Computed values

formula	symmetry	case	method	remark	result	experiment
PbZrO3	Amm2, No. 38	at 3 GPa	PET-OMat-S (machine-learned potential)	-	average volume per atom 14.6 Å³ per atom	PbZrO3 (Amm2) at ambient pressure: volume 14.36 Å³/atom (diffraction)
WTa5Cr2N8	C2/m	spins ferromagnetic	DFT (PBE)	-	density of electronic states g(E) within roughly 0.4 eV on either side of the Fermi level 0.424 states/eV per atom; spin polarization near the Fermi level -0.98 %; maximum atom-resolved spin moment 0.723 μ_B	-
ScGaAl4N6	Cm, No. 8	-	DFT-LDA	doubtful	hole effective mass (harmonic mean over directions) 0.860 m0	-
CrTaNbC3	P3m1	-	MACE-MPA-0 (machine-learned potential)	-	formation enthalpy -0.36 eV per atom	-
Ga5BAs6	P3m1, No. 156	under biaxial strain of +1.5% in the (10-10) plane	SevenNet-l3i5 (machine-learned potential)	-	average volume per atom 22.4 Å³ per atom	-
Pd2Te2SeS	P3m1, No. 156	P3m1-type order, 50% pairs of dissimilar atoms	PBE+D3(BJ)	-	lattice parameter a 3.860 Å; lattice parameter c 9.549 Å; mass per unit volume 7.803 g/cm³; average nearest-neighbor distance ⟨dNN⟩ 2.577 Å	-
Pt2Al3	P-3m1, No. 164	-	DFT (PBEsol)	-	density of electronic states g(E) within roughly 0.2 eV on either side of the Fermi level 0.173 states/eV per atom	-
GeSi3O8	Immm, No. 71	shear strain of +4.5% between the [010] and [100] directions	DFT (PBEsol)	-	average nearest-neighbor distance ⟨dNN⟩ 1.773 Å; minimum distance from Si to its nearest neighbors 1.731 Å; longest Si bond length in the first coordination shell 1.866 Å	-
GeSiO2S2	C2, No. 5	-	DFT (PBEsol)	doubtful	hole effective mass (harmonic mean over directions) 2.093 m0	-
ScLuBiAlO6	R3	-	r2SCAN meta-GGA	-	elastic tensor component C33 209.2 GPa; elastic tensor component C44 72.67 GPa; Poisson's ratio from the Hill-averaged bulk and shear moduli 0.303; longitudinal sound velocity vl (polycrystalline) 5.896 km s⁻¹; polycrystalline transverse sound velocity 3.132 km s⁻¹; θD from the mean sound velocity 453.3 K	-
NbP	P-6m2	on the lattice of MoP	PET-OMat-S (machine-learned potential)	-	incompressibility 278 GPa	unstrained NbP (I41md): bulk modulus 207 GPa (synchrotron XRD in a diamond anvil cell)
LaYIn2O6	P3m1, No. 156	at 6 GPa	r2SCAN meta-GGA	-	hole effective mass (harmonic mean over directions) 4.177 m0	-
Mg2CdZnS4	Pm, No. 6	-	DFT (PBEsol)	-	average S-site bond length (4 nearest neighbors) 2.436 Å	-
NaLiAsPN4	I-4, No. 82	-	DFT (PBEsol)	-	elastic tensor component C33 129.2 GPa; elastic tensor component C44 99.79 GPa	-
LaBi2TiO6	R3, No. 146	-	DFT (PBEsol)	-	density of electronic states g(E) within roughly 0.2 eV on either side of the Fermi level 0.215 states/eV per atom	-
SnSiGe2	P3m1, No. 156	-	DFT-LDA	-	average volume per atom 24.3 Å³ per atom	-
B4 MgS	-	-	MACE-MPA-0 (machine-learned potential)	-	polycrystalline shear modulus in the Voigt-Reuss-Hill approximation 19.25 GPa; modulus of elasticity (Hill average) 51.69 GPa; elastic tensor component C11 81.80 GPa; elastic tensor component C12 46.29 GPa; elastic tensor component C13 40.11 GPa; elastic tensor component C33 76.49 GPa	-
BiAsO4	I41/a	-2% biaxial strain in the (001) plane	DFT (PBE)	-	lattice strain perpendicular to the (001) planes 2.277 %	-
cubic BaZrO3	Pm-3m	+1.5% uniaxial strain along [001]	mBJ	-	me* 0.61 m0	-
AgIn2Au	Cmmm, No. 65	-	DFT (PBE)	-	formation enthalpy 0.04 eV per atom	-
Ag2Ni3VO8	Cc	-	PBE+U	-	lattice parameter a 6.340 Å; b-axis lattice constant 10.56 Å; lattice parameter c 9.298 Å; conventional-cell β 90.30 deg	-
fcc Sn	-	-	PET-OMat-S (machine-learned potential)	-	incompressibility 46 GPa	Sn (I41/amd): bulk modulus 52.9 GPa
In4AlPAs4	Cm, No. 8	-	r2SCAN meta-GGA	-	minimum distance from As to its nearest neighbors 2.460 Å; longest As bond length in the first coordination shell 2.648 Å	-
In2TeSe	R3m, No. 160	-	PBE+D3(BJ)	-	lowest optical-branch frequency at the BZ center (negative for an imaginary mode) 35.65 cm^-1	-